DFT results

formula  symmetry  system  method  remark  result  observed
Ag₂AuNbO₄  P-6m2  using the Na₂AuNbO₄ cell parameters  DFT-PBE  -  theoretical band gap 0.00 eV  -
CuGaCr4S8  F-43m  +2% uniaxial strain along [111], other dimensions held  DFT-PBE  -  largest spin moment on one atom 2.697 μB; energy relative to the unstrained cell 3.065 meV/atom  unstrained CuGaCr4S8 (F-43m): ordered moment 2.47 μB (for Cr, 2 K, powder neutron diffraction)
Mg₂HfSnO₆  P4/mmm  -  DFT-PBEsol  doubtful  hole mass (harmonic mean over directions) 1.719 m_e  -
Sr₄ZrSn₃O₁₂  Pmmm  pressurized to 2 GPa  rigid-ion Morse (force field)  -  volume 13.5 Å³/atom  -
Ta₂RhCoAl₄  R-3m  pressurized to 12 GPa  DFT-PBE  -  volume 14.0 Å³/atom  -
half-Heusler MnPtSn  -  -  DFT-PBE  without LO-TO splitting  highest zone-center phonon 165 cm-1  -
smithsonite (ZnCO3)  R-3c  -0.8% biaxial strain in the (0001) plane  DFT-r2SCAN  -  static dielectric constant 9.4  unstrained ZnCO3 (smithsonite, R-3c): static permittivity 9.5
HfZr₃N₄  Cmmm  shear strain of +3.38% between the [100] and [001] directions  DFT-PBEsol  -  theoretical band gap 0.00 eV  -
CdHgTe₂  R3m  -  PBE+D3+SOC  -  formation energy -0.22 eV/atom  -
GaB₅N₃P₃  P3m1  -  rev-vdW-DF2  -  formation energy 0.25 eV/atom  -
orthorhombic CaVO₃  -  -  DFT-r2SCAN  -  magnetic moment 0.00 μB/atom  -
TaNb2VO10  Pm  -  DFT-HSE06  -  theoretical band gap 2.82 eV  -
Ga₂SeS  R3m  -  PBE+D3(BJ)  -  elastic constant C33 35.52 GPa; elastic constant C44 11.75 GPa  -
Ga₇Te₁₀  R32  uniaxial strain ε = -2.4% along [1-100]  HSE06@PBE  -  theoretical smallest direct gap 1.589 eV  -
Ag₃CuCl₄  R-3m  -  DFT-PBE  -  lowest optical phonon at the zone centre (negative if imaginary) -65.44 cm⁻¹  -
PbMg₂Se₃  P-3m1  -  LDA (VWN)+SOC  -  electron effective mass 0.27 m_e  -
Ge₄SSe₃  Pm  (001) in-plane biaxial strain of -1%  HSE06@PBE  -  theoretical smallest direct gap 1.417 eV  -
wurtzite beryllium telluride  P6₃mc  (0001) in-plane biaxial strain of -1.5%  HSEsol  -  theoretical band gap 2.79 eV  unstrained BeTe (F-43m): band gap 2.8 eV (indirect)
Sn7C  Amm2  -  DFT-PBEsol  -  formation energy 0.43 eV/atom  -
Mn₂NiO₃  P-3m1  uniaxial strain ε = -2.4% along [0001]  DFT-PBE  -  density of states within about 0.2 eV of the Fermi level 1.027 states/eV per atom; spin polarisation near the Fermi level -29.66 %; largest spin moment on one atom 4.014 μB  -
Pb₃Zr₂S₇  I4/mmm  -  DFT-r2SCAN  doubtful  hole mass (harmonic mean over directions) 0.885 m_e  -
CoZnO₂  P3m1  -  PBE+U  not the ground state  largest spin moment on one atom 2.606 μB  -
TiSnTeSSe2  -  sheet, +0.5% biaxial strain in its plane  PET-MAD-S 1.6+D3(BJ) (machine-learned potential)  -  energy relative to the unstrained cell 0.446 meV/atom; mean in-plane stress, positive in tension 0.353 N/m  -
rutile cobaltous fluoride  -  (001) in-plane biaxial strain of -1.6%  DFT (LDA)  -  largest spin moment on one atom 2.639 μB  unstrained CoF2 (rutile, P42/mnm): ordered moment 2.57 μB (powder, for Co, neutron diffraction)